First-principles data

Crystal & Space group & Case & Method & Remark & Result & measured \\
\hline
NaVN2 & Fd-3m & - & PBEsol & - & crystal density 2.483 g/cm^3; average nearest-neighbor distance 2.173 Å; cell length a 8.170 Å; mean Na-site bond distance (CN = 20) 3.447 Å & - \\
Cu₃Co₅ & R3̄m, #166 & - & PBEsol & - & crystal density 9.380 g/cm^3; average nearest-neighbor distance 2.471 Å; cell length a 4.941 Å; c-axis length 12.19 Å; mean Co-site bond distance (CN = 12) 2.476 Å & - \\
PbCoZrLi & P4₂22, #93 & - & r2SCAN & - & crystal density 8.973 g/cm^3; average nearest-neighbor distance 2.710 Å; cell length a 6.480 Å; c-axis length 6.421 Å & - \\
CI₂OS & P2₁/c, #14 & - & rVV10 & - & crystal density 3.700 g/cm^3; average nearest-neighbor distance 1.793 Å; cell length a 6.232 Å; length of lattice vector b 11.02 Å; c-axis length 8.226 Å; ∠(a, c) of the conventional cell 94.37 deg & - \\
GaInSrO₄ & Imma, #74 & - & HSE06 & - & crystal density 5.774 g/cm^3; average nearest-neighbor distance 2.100 Å; cell length a 6.326 Å; length of lattice vector b 6.634 Å; c-axis length 9.214 Å; mean Sr-site bond distance (CN = 4) 2.316 Å & - \\
FeP₃O₇ & C222₁, #20 & - & PBEsol & not the ground state; doubtful & crystal density 3.918 g/cm^3; average nearest-neighbor distance 1.709 Å; cell length a 6.722 Å; length of lattice vector b 9.641 Å; c-axis length 6.821 Å; mean distance between the P site and its first-shell neighbors 2.149 Å & - \\
Cd3N & P-6m2 & - & PBEsol & - & crystal density 8.340 g/cm^3; average nearest-neighbor distance 2.520 Å; cell length a 3.276 Å; c-axis length 7.524 Å; mean distance between the Cd site and its first-shell neighbors 2.885 Å & - \\
MgLaNi4 & F-43m & -1.5% biaxial strain in the (001) plane & r2SCAN & - & crystal density 7.568 g/cm^3; average nearest-neighbor distance 2.578 Å; min. Mg–1NN distance 2.890 Å; maximum distance from Mg to its first-shell neighbors 3.050 Å; ε⊥ (normal to the (001) plane) 1.750 % & - \\
Co2Pt & P-3m1 & - & PBEsol & - & crystal density 14.10 g/cm^3; average nearest-neighbor distance 2.470 Å; cell length a 2.614 Å; c-axis length 6.227 Å; mean Co-site bond distance (CN = 12) 2.570 Å & - \\
NbSbO5 & P4/nmm & - & HSE06 & - & crystal density 4.919 g/cm^3; average nearest-neighbor distance 1.835 Å; cell length a 7.029 Å; c-axis length 4.026 Å; mean Sb-site bond distance (CN = 4) 1.860 Å & - \\
Ge₂H₆Zn & P2₁/c, #14 & - & r²SCAN+D3(BJ) & - & crystal density 3.020 g/cm^3; average nearest-neighbor distance 1.631 Å; cell length a 4.532 Å; length of lattice vector b 7.529 Å; c-axis length 8.082 Å; ∠(a, c) of the conventional cell 120.2 deg & - \\
AlPd₂Si & P2₁/c, #14 & - & r2SCAN & - & crystal density 7.398 g/cm^3; average nearest-neighbor distance 2.456 Å; cell length a 6.721 Å; length of lattice vector b 6.331 Å; c-axis length 5.653 Å; ∠(a, c) of the conventional cell 90.02 deg & - \\
rock-salt YSb & Fm-3m & - & r2SCAN & - & crystal density 5.838 g/cm^3; average nearest-neighbor distance 3.106 Å; cell length a 6.212 Å; mean Sb-site bond distance (CN = 6) 3.106 Å & density 5.97 g/cm³ (298 K), a = 6.163 Å (rock salt, powder XRD refinement) \\
Hg₆TeSe₅ & P1, #1 & - & PBEsol & - & crystal density 9.142 g/cm^3; average nearest-neighbor distance 2.554 Å; cell length a 4.333 Å; length of lattice vector b 7.427 Å; c-axis length 10.62 Å; mean Hg-site bond distance (CN = 4) 2.805 Å & - \\
Ti2ReGa2 & P4/mbm & - & r2SCAN & - & crystal density 9.268 g/cm^3; average nearest-neighbor distance 2.496 Å; cell length a 6.652 Å; c-axis length 3.412 Å; mean Re-site bond distance (CN = 4) 2.614 Å & - \\
FePd5 & R32 & - & r2SCAN & - & crystal density 11.10 g/cm^3; average nearest-neighbor distance 2.739 Å; cell length a 4.754 Å; c-axis length 13.48 Å; mean Fe-site bond distance (CN = 12) 2.745 Å & - \\